In the lab, InTiNi2 (Fm-3m) shows a formation enthalpy of -114 kJ/mol (by high-temperature direct reaction calorimetry). We ran RPBE on Heusler InTiNi2 (compare: mixture) and found that its volume calculated with the RPBE functional is 14.78 Å3/atom and its RPBE formation energy is -0.321 eV atom⁻¹. We ran RPBE on CuRh2Mg3 (Cmmm) (compare: elements) and found that its volume calculated with the RPBE functional is 15.75 Å3/atom and its RPBE formation energy is -0.385 eV atom⁻¹. Experiment gives Al4SiC4 (P63mc) a volume of 11.20 Å³/atom (298 K, diffraction). When Al4SiC4 (Pnma) (compare: mixture) is calculated with RPBE, the volume calculated with the RPBE functional is 11.57 Å3/atom and the RPBE formation energy is -0.055 eV atom⁻¹. We ran RPBE on ZrSi2O6 (C2/c) (compare: mixture) and found that its volume calculated with the RPBE functional is 13.59 Å3/atom and its RPBE formation energy is -2.814 eV atom⁻¹. Measurements on GaFeCo2 (Fm-3m) find a volume of 11.80 Å³/atom (diffraction) and a formation enthalpy of -103.2 kJ/mol (powder, 298 K, high-temperature direct synthesis calorimetry). When GaFeCo2 (Fm-3m) (compare: elements) is calculated with RPBE, the volume calculated with the RPBE functional is 12.02 Å3/atom, the RPBE formation energy is -0.217 eV atom⁻¹ and the largest magnetic moment on any atom in GGA-RPBE is 2.82 Bohr magnetons. When Zr2PbC (P63/mmc) (compare: elements) is calculated with RPBE, the volume calculated with the RPBE functional is 19.22 Å3/atom and the RPBE formation energy is -0.650 eV atom⁻¹. We ran RPBE on AlB2-type Ga2Ba (P6/mmm) (compare: elements) and found that its volume calculated with the RPBE functional is 30.77 Å3/atom and its RPBE formation energy is -0.472 eV atom⁻¹. When MgPd2Sn2 (P-3m1) (compare: elements) is calculated with RPBE, the volume calculated with the RPBE functional is 20.94 Å3/atom and the RPBE formation energy is -0.518 eV atom⁻¹.